DFT results

RPBE run on HfAu in P4/nmm finished: lattice constant a = 3.538 Å, lattice constant c = 6.433 Å [experiment: a = 3.46 Å (TiCu type (B11))]
r2SCANh run on DyNiSb in F-43m, at the r²SCAN equilibrium geometry (remark: 4f levels left out) finished: calculated least direct gap = 1.66 eV
r2SCAN meta-GGA run on 1T-NiTe2 in P-3m1 finished: spin moment of Ni = 0.00 μB
BEEF-vdW run on CuCrO2 in R-3m finished: energy of formation = -1.48 eV per atom [experiment: formation enthalpy -670.8 kJ/mol, or -1.738 eV/atom (delafossite 3R, powder, 298 K, third-law analysis of literature emf data with measured heat capacity)]
r2SCAN meta-GGA run on SiP2O7 in Pa-3 finished: volume = 11.2 Å³ per atom [experiment: SiP2O7 (P21/c): volume 10.88 Å³/atom (diffraction)]
r2SCAN+rVV10 run on PbFeO(BO3) in Pnma (remark: in its own antiferromagnetic order) finished: net moment = 0.00 μB per atom
PBE+D3 run on rutile MnF2 in P42/mnm (remark: D3 may have made this false) finished: isotropic shear modulus = 26.7 GPa, isotropic Young's modulus = 72.9 GPa, isotropic Poisson's ratio = 0.364, elastic constant C11 = 101 GPa, elastic constant C12 = 82.8 GPa, elastic constant C13 = 73.4 GPa [experiment: shear modulus 30 GPa (single crystal, Voigt-Reuss-Hill average of measured single-crystal constants), Poisson's ratio 0.343 (rutile, 298 K, Hill average from single-crystal elastic constants, resonance), C11 100.2 GPa (rutile, single crystal, resonance frequency), C12 78 GPa (rutile, single crystal, resonance frequency), C13 70.9 GPa (rutile, single crystal, ultrasonic light diffraction)]
vdW-DF-cx run on ZrAu2 in I4/mmm finished: volume = 18.4 Å³ per atom
optB86b-vdW run on Na2B8O13 in P21/c finished: energy of formation = -2.51 eV per atom [experiment: formation enthalpy -5902.8 kJ/mol, or -2.6599 eV/atom (298 K)]
rVV10 run on rhombohedral Bi2Te3 finished: isotropic shear modulus = 18.0 GPa, isotropic Young's modulus = 45.3 GPa, isotropic Poisson's ratio = 0.257, elastic constant C11 = 64.4 GPa, elastic constant C12 = 17.9 GPa, elastic constant C13 = 21.4 GPa [experiment: shear modulus 18 GPa (polycrystal, 300 K, resonant ultrasound), Young's modulus 32.4 GPa (single crystal, bulk, nanoindentation), C11 68.5 GPa (280 K, ultrasound), C12 21.77 GPa (single crystal, 300 K), C13 27.04 GPa (single crystal, 300 K)]
PBE+D3 run on cubic BaSnO3 in Pm-3m finished: energy of formation = -2.29 eV per atom
r2SCAN meta-GGA run on tetragonal zircon BiVO4 in I41/amd finished: cohesive energy = 5.17 eV per atom
LAK run on scheelite LiYF4 finished: energy of formation = -4.14 eV per atom
BLYP run on Th3P4-type La3Te4 finished: lattice constant a = 9.946 Å [experiment: a = 9.626 Å (cubic Th3P4 type, 300 K, powder XRD Rietveld)]
optB88-vdW run on AlB2-type CrB2 finished: lattice constant a = 2.953 Å, lattice constant c = 3.072 Å [experiment: a = 2.972, c = 3.069 Å (polycrystal, X-ray diffraction)]
PBE0 run on rock-salt AgBr in Fm-3m, on the r2SCAN structure finished: calculated band gap = 2.69 eV [experiment: band gap 2.68 eV]